First-principles data

| compound | space group | case | method | result | experiment |
|---|---|---|---|---|---|
| hexagonal Ti6ZnSn | P-6m2 | - | PBEsol | volume 17 Å3/atom | - |
| wurtzite BeO | P63mc | - | PBE | static dielectric constant κ 7 | static permittivity = 6.8 (ceramic) |
| hexagonal TiZn2 | P63/mmc | uniaxial strain ε = -0.5% along [11-20] | PET-OMat-S (machine-learned potential) | volume 15 Å3/atom | unstrained TiZn2 (P63/mmc): volume = 15.19 Å³/atom (diffraction) |
| trigonal SnPbSSe | P3m1 | - | rev-vdW-DF2 | crystallographic density Dx 5.435 g/cm3; ⟨dNN⟩ 2.815 Å; a-axis lattice constant 5.049 Å; length of lattice vector c 6.047 Å; average of the 4 shortest interatomic distances from the Sn site 2.867 Å | - |